{"compound": "KHgTlTe", "space_group": "F-43m", "method": "DFT-LDA", "calculated widest gap near the Fermi level [eV]": 1.222, "calculated gap between filled and empty levels [eV]": 1.222}
{"compound": "cuprous nitride", "space_group": "Pm-3m", "system": "Cl(N) defect, 1 in 8", "experimental value": "undoped Cu3N (anti-ReO3, Pm-3m): optical gap = 1.92 eV (UV-vis absorption)", "method": "HSEsol", "calculated widest gap near the Fermi level [eV]": 0.869, "calculated gap between filled and empty levels [eV]": 0.869}
{"compound": "In2GeSiO7", "space_group": "Cm", "system": "Cd(In) defect, 1 in 6", "method": "r²SCAN", "calculated widest gap near the Fermi level [eV]": 3.003, "calculated gap between filled and empty levels [eV]": 0.000}
{"compound": "orthorhombic copper zinc silicon selenide", "system": "As(Cu) defect, 1 in 8", "experimental value": "undoped Cu2ZnSiSe4 (wurtz-stannite, Pmn21): band gap = 2.2 eV (300 K, indirect)", "method": "DFT-LDA", "calculated widest gap near the Fermi level [eV]": 0.454, "calculated gap between filled and empty levels [eV]": 0.454}
{"compound": "chalcopyrite copper gallium telluride", "experimental value": "band gap = 1.23 eV (chalcopyrite)", "method": "DSH", "calculated widest gap near the Fermi level [eV]": 1.601, "calculated gap between filled and empty levels [eV]": 1.601}
{"compound": "Hf2Zr2S7Se", "space_group": "P3m1", "system": "neutral V(S) defect (site 6 of 7), 48-atom cell", "method": "DFT-LDA", "remark": "doubtful: the moment doesn't fit the electron count, so bands are partly filled on this k-mesh", "calculated widest gap near the Fermi level [eV]": 0.568, "calculated gap between filled and empty levels [eV]": 0.000}
{"compound": "W3MoS3Se5", "space_group": "Pm", "system": "neutral S interstitial, 24-atom cell", "method": "HSE06+D3(BJ)", "calculated widest gap near the Fermi level [eV]": 1.166, "calculated gap between filled and empty levels [eV]": 1.166}
{"compound": "La2ZnVO6", "space_group": "R-3", "system": "neutral vanadium-on-lanthanum antisite, 30-atom cell", "method": "M05-2X", "remark": "doubtful", "calculated widest gap near the Fermi level [eV]": 7.051, "calculated gap between filled and empty levels [eV]": 7.051}
{"compound": "Cd3SbClI2", "space_group": "Pm", "system": "Br(I) defect (2-fold site), 1 in 8", "method": "TASK", "calculated widest gap near the Fermi level [eV]": 1.839, "calculated gap between filled and empty levels [eV]": 1.839}
{"compound": "InAl4P4As", "space_group": "Imm2", "method": "r²SCAN", "calculated widest gap near the Fermi level [eV]": 1.600, "calculated gap between filled and empty levels [eV]": 1.600}
{"compound": "Hg3S2F2", "space_group": "I2_13", "system": "O(F) defect, 12.5% O", "method": "r²SCAN", "calculated widest gap near the Fermi level [eV]": 1.301, "calculated gap between filled and empty levels [eV]": 0.000}
{"compound": "GaAlAsSb", "space_group": "P3m1", "system": "Se substituting for Sb (next to 4 Ga), 1 in 9", "method": "HSE", "remark": "doubtful", "calculated widest gap near the Fermi level [eV]": 0.816}
{"compound": "NaCuClI", "space_group": "P3m1", "system": "neutral Na(i) defect, 36-atom cell", "method": "HSE", "calculated widest gap near the Fermi level [eV]": 2.390, "calculated gap between filled and empty levels [eV]": 0.000}
{"compound": "InGaWO6", "space_group": "P-42_1m", "system": "neutral V(W) defect, 36-atom cell", "method": "HSE", "calculated widest gap near the Fermi level [eV]": 2.472, "calculated gap between filled and empty levels [eV]": 2.472, "net spin moment of the cell [μB]": 6, "largest spin moment on one atom [μB]": 0.892}
{"compound": "MgGaAlO4", "space_group": "C2/m", "method": "TASK", "calculated widest gap near the Fermi level [eV]": 5.716, "calculated gap between filled and empty levels [eV]": 5.716}
{"compound": "LaTaO4", "space_group": "Cmc21", "system": "Cd substituting for Ta, 1 in 4", "method": "DD-r2SCANH", "remark": "doubtful", "calculated widest gap near the Fermi level [eV]": 2.593}
{"compound": "RbLaTl2Br6", "space_group": "R3", "method": "CAM-B3LYP", "calculated widest gap near the Fermi level [eV]": 7.589, "calculated gap between filled and empty levels [eV]": 7.589}
{"compound": "Sb2AsS2", "system": "neutral S(Sb) defect (3-fold site) in a sheet, 30-atom cell", "method": "HSE", "calculated widest gap near the Fermi level [eV]": 1.669, "calculated gap between filled and empty levels [eV]": 0.000}
{"compound": "delafossite YCuO2", "space_group": "R-3m", "system": "Ca substituting for Y, 1 in 7", "experimental value": "undoped YCuO2 (phase not stated): optical gap = 3.5 eV", "method": "HSE", "calculated widest gap near the Fermi level [eV]": 3.464, "calculated gap between filled and empty levels [eV]": 0.000, "net spin moment of the cell [μB]": 1, "largest spin moment on one atom [μB]": 0.187}
{"compound": "LiCNS", "space_group": "Pnma", "method": "mBEEF", "calculated widest gap near the Fermi level [eV]": 4.175, "calculated gap between filled and empty levels [eV]": 4.175}
{"compound": "BaPbZr2O6", "space_group": "Cm", "system": "neutral H(i) defect, 30-atom cell", "method": "HSE", "calculated widest gap near the Fermi level [eV]": 3.178, "calculated gap between filled and empty levels [eV]": 0.000}
{"compound": "BaCu3O4", "space_group": "Cmmm", "system": "Li(Cu) defect (site 1 of 2), 16.7% Li", "method": "HSE", "remark": "doubtful", "calculated widest gap near the Fermi level [eV]": 1.160, "net spin moment of the cell [μB]": 1.999, "largest spin moment on one atom [μB]": 0.655}
{"compound": "GeS2O8", "space_group": "C2/m", "system": "P substituting for O (site 2 of 3), 1 in 24", "method": "HSE06+D3(BJ)", "calculated widest gap near the Fermi level [eV]": 2.247, "calculated gap between filled and empty levels [eV]": 1.857, "net spin moment of the cell [μB]": 1, "largest spin moment on one atom [μB]": 0.330}
{"compound": "Bi2TeO5", "space_group": "Aem2", "experimental value": "band gap = 3.21 eV", "method": "GW (G0W0@r2SCAN)", "calculated widest gap near the Fermi level [eV]": 3.294, "calculated gap between filled and empty levels [eV]": 3.294}
{"compound": "LiH3O2", "space_group": "C2/m", "method": "HSE06+D3(BJ)", "calculated widest gap near the Fermi level [eV]": 6.820, "calculated gap between filled and empty levels [eV]": 6.820}
{"compound": "Sr3Al2Hf3O12", "space_group": "R3", "system": "neutral O vacancy (site 1 of 4), 40-atom cell", "method": "evGW0@r2SCAN", "remark": "doubtful", "calculated widest gap near the Fermi level [eV]": 3.880}
{"compound": "In2AlP3", "space_group": "C222_1", "method": "MN15-L", "calculated widest gap near the Fermi level [eV]": 1.965, "calculated gap between filled and empty levels [eV]": 1.965}
{"compound": "GaAl6P7", "space_group": "R3", "system": "Ti(Al) defect (site 2 of 2), 1 in 12", "method": "PBEsol+SOC", "calculated widest gap near the Fermi level [eV]": 1.215, "calculated gap between filled and empty levels [eV]": 0.000}
{"compound": "MgHgSi2As4", "space_group": "I-4", "method": "HSE", "calculated widest gap near the Fermi level [eV]": 1.583, "calculated gap between filled and empty levels [eV]": 1.583}
{"compound": "B-tantalum(V) oxide", "experimental value": "Ta2O5 (phase not stated): band gap = 3.9 eV", "method": "PBE0", "calculated widest gap near the Fermi level [eV]": 5.491, "calculated gap between filled and empty levels [eV]": 5.491}
{"compound": "SnSb2Te4", "space_group": "R-3m", "system": "Y(Sb) defect, 25% Y", "method": "PBE0+SOC", "calculated widest gap near the Fermi level [eV]": 0.466, "calculated gap between filled and empty levels [eV]": 0.466}
{"compound": "Cs2RbInI4", "space_group": "P2/m", "system": "neutral Rb(Cs) defect (site 2 of 2), 32-atom cell", "method": "HSEsol", "calculated widest gap near the Fermi level [eV]": 3.624, "calculated gap between filled and empty levels [eV]": 3.624}